SnIn4Se7 [P-3m1] | rVV10 | lowest optical phonon at the zone centre (negative if imaginary) -61.15 cm⁻¹
rhombohedral Ti$_3$Mo$_3$Au$_2$ [No. 155] | MS-PBEl | density of states within about 0.2 eV of the Fermi level 0.973 states/eV per atom
tetragonal ordered Ga$_{0.2}$Al$_{0.8}$As [No. 82] | TASK | hole mass (harmonic mean over directions) 0.276 m_e
TaCr2Mn [F-43m], +2.4% biaxial strain in the (111) plane, other dimensions held | r²SCAN | mean distance to the nearest neighbour 2.540 Å | shortest distance from Cr to its first shell of neighbours 2.530 Å | longest distance from Cr to its first shell of neighbours 2.609 Å
rhombohedral Ti$_3$Mo$_3$RhCu [No. 146] | DFT-LDA (remark: doubtful: it includes the strain energy of another functional's geometry) | formation energy -0.20 eV/atom
trigonal Y$_3$AsS$_2$ [No. 164] | r²SCAN | formation energy -2.16 eV/atom
Nb2O5 [C2/m] | GGA-PBEsol | volume 17.7 Å³/atom; vs measured: volume 14.64 Å³/atom (diffraction)
orthorhombic Sn$_5$Ge$_2$Pb$_3$ [No. 44] | GGA-PBEsol | formation energy 0.16 eV/atom
cubic LiRh$_2$Ga [No. 225], on the lattice of LiRh2Al | r²SCAN | density of states within about 0.2 eV of the Fermi level 0.613 states/eV per atom | mean Fermi velocity 5.978 10⁵ m/s
tetragonal VPd [No. 123] | vdW-DF3-opt1 (remark: without LO-TO splitting) | highest zone-center phonon frequency 239 cm-1
hexagonal RhAl$_3$ [No. 194] | HSE | lowest optical phonon at the zone centre (negative if imaginary) 88.67 cm⁻¹
trigonal Sn$_2$WMoSe$_8$ [No. 156] | v2-sregTM | density of states within about 0.4 eV of the Fermi level 0.204 states/eV per atom
tetragonal Na$_2$PH [No. 107], on the lattice of Na2AsH | HSE | theoretical smallest direct gap 2.016 eV
trigonal BaLa$_2$Se$_3$ [No. 164], +1.2% shear strain between [11-20] and [0001] | r²SCAN | lowest optical phonon at the zone centre (negative if imaginary) 71.38 cm⁻¹
trigonal In$_4$NPAs$_2$ [No. 156], -1.5% biaxial strain in the (10-10) plane | GFN1-xTB (tight binding) | energy relative to the unstrained cell 2.233 meV/atom | mean in-plane stress, positive in tension -0.908 GPa
BNbO4 [F-43m] | GGA-PBEsol | shear modulus (Hill average) 34.88 GPa | Young's modulus (Hill average) 96.23 GPa | elastic constant C11 165.2 GPa | elastic constant C12 117.1 GPa | elastic constant C44 44.71 GPa